Computed values

DFT-PBE predicts that Ga4Al3P7 in R3m (R3m order with 14% unlike pairs) has an atomic volume of 21 Å^3/atom.
DFT-PBEsol gives GeTiO4 in P-6m2 a calculated E_g of 4.0 eV.
DFT-PBE gives Cu6InSn in P4/mmm (+1% (001) biaxial strain) a strain perpendicular to the (001) plane of -1.082 %.
DFT-r2SCAN gives monoclinic barium bismuth oxide in C2/m (ε_[010] = +0.5%, uniaxial) a length of lattice vector a of 10.63 Å, a cell parameter along the b axis of 6.181 Å, a unit cell dimension c of 6.196 Å, a density of 7.885 g cm⁻³, an average distance from each atom to its closest neighbor of 2.259 Å and a minimum first-shell coordination distance d_min of Bi of 2.128 Å. Measurements on BaBiO3 (perovskite, C2/m) find a = 4.354 Å (pseudo-cubic cell parameter of monoclinic crystal, powder x-ray diffraction, on the paper's own axes). Measurements on unstrained BaBiO3 (orthorhombic) find a density of 7.88 g/cm³.
DFT-PBEsol predicts that LiBaLaTeO6 in F-43m (at p = 8 GPa) (remark: doubtful) has a m_h* (harmonic average over directions) of 1.179 mₑ.
MACE-MPA-0 (machine-learned potential) predicts that Hf2ZrTiO8 in Amm2 has a ΔE_f of -3.5 eV atom⁻¹.
GW (G0W0 from PBE) predicts that GeC5 in P3m1 has a calculated E_g of 1.7 eV.
GW (G0W0 from LDA) gives InGa2P3 in P3m1 (-3.6% (11-20) biaxial strain) a calculated E_g of 1.4 eV.
PET-MAD-S 1.6 (machine-learned potential) gives Pb2CdS3 in P-3m1 a ΔE_f of -0.7 eV atom⁻¹.
DFT-r2SCAN gives BaZnOS in Cmcm (-1% uniaxial strain along [100]) a calculated E_g of 2.7 eV. In experiments on unstrained BaZnOS (Cmcm), the optical gap is 3.9 eV (give or take 0.3, at an unstated temperature, by diffuse-reflectance spectroscopy).
PBE+D4 gives LiInBr2I2 in P2/m (+1% biaxial strain in the (100) plane) a calculated E_g of 1.4 eV.
DFT-PBE gives cadmium(II) sulfide (CdS) in P6_3mc (at the lattice parameters of CdSe) an electron effective mass m* of 0.10 mₑ. Measurements on unstrained CdS (hexagonal, P63mc) find an electron mass of 0.21 m_e.
GW (G0W0 from PBEsol) gives AlInGa2S6 in R3 (ε_[11-20] = -1.5%, uniaxial) a calculated E_g of 2.0 eV.
DFT-PBEsol gives SnSi3CGe3 in Pmm2 a ΔE_f of 0.2 eV atom⁻¹.
DFT-PBEsol gives HfTiN2 in P4/mmm a Debye characteristic temperature from elastic data of 648.4 K.
PBE+D4 predicts that Ba2Al4AsP3 in P21 (-1% uniaxial strain along [100]) has an atomic volume of 24 Å^3/atom.